[PBE0@PBE] In₂GaP₃ in Cm, -1.5% equibiaxial strain in (001), other strain components zero: theoretical Eg (direct) = 2.449 eV
[HSE06@PBE] Cs2LiBiBr6 in P4/mmm, on the lattice of Cs2LiBiI6: theoretical Eg (direct) = 2.012 eV
[PBE0] ZrSnSe4 in P-3m1, -1% biaxial strain in the (0001) plane: theoretical Eg (direct) = 2.331 eV
[DFT (PBE)] YCrO₃ in R3̄c, (0001) plane strained biaxially by -1%: theoretical Eg (direct) = 1.615 eV
[hybrid DFT (HSE06)] HgTe in P3₂21, P = 0.5 GPa: theoretical Eg (direct) = 1.230 eV; vs expt.: HgTe (F-43m) at ambient pressure: band gap = 0.0 eV (300 K)
[PBEsol+D3(BJ)] In2Ga6Se5S3 in P3m1: theoretical Eg (direct) = 0.674 eV
[HSEsol] cubic RuTe₂, P = 6 GPa: theoretical Eg (direct) = 0.947 eV
[RPBE] Ga₅AlN₆ in Cm: theoretical Eg (direct) = 1.989 eV
[rev-vdW-DF2] SnGeS₂ in P4/nmm: theoretical Eg (direct) = 0.415 eV
[HSE06@PBE] wurtzite BeS: theoretical Eg (direct) = 6.220 eV
[HSE06@PBE] Cd2SSe in P3m1, +1% biaxial strain in the (0001) plane: theoretical Eg (direct) = 1.460 eV
[r2SCAN+D3(BJ)] GeO₂ in P6₂22, lattice parameters set to TiO₂ values: theoretical Eg (direct) = 2.247 eV; vs expt.: unstrained GeO2 (rutile, P42/mnm): band gap = 4.68 eV (10 K, optical absorption)